Computed values

Crystal	Space group	Functional	Remark	Formation energy [eV per atom]	observed
BiInS$_2$	C2/m	HSE06 hybrid DFT	-	-0.5	-
NbTiHf$_2$Ge$_2$	P$\bar{4}$m2	DFT (PBEsol)	-	-0.7	-
ordered Sn$_{0.2}$Ge$_{0.4}$Si$_{0.4}$	Imm2	r2SCAN+SOC	-	0.1	-
germanium disulfide	P2$_1$	DFT (PBEsol)	-	-0.2	GeS2 (P21/c): formation enthalpy -125 kJ/mol (at 298 K, by fluorine bomb calorimetry)
YLiS$_2$	P4/mmm	PET-OMat-S (machine-learned potential)	-	-1.8	-
Tl$_2$GaZr	I4/mmm	r2SCAN meta-GGA	-	-0.1	-
TlLaSSe	P$\bar{6}$m2	optB88-vdW	-	-1.6	-
AlCoCuTi	F$\bar{4}$3m	r2SCAN meta-GGA	doubtful: a missing or small moment may come from starting with too little spin, or none	-0.4	-
ZnCs2F5	P4/mmm, tetragonal	HSE06 hybrid DFT	-	-2.3	-
Ag$_3$Na$_3$Sb$_2$	R$\bar{3}$m	r2SCAN meta-GGA	-	-0.3	-
RuZrHfN$_3$	P3m1	HSE06 hybrid DFT	doubtful: it includes the strain energy of another functional's geometry	-1.1	-
Ga$_2$MgSeS$_2$Te	P1	DFT (PBEsol)	-	-0.7	-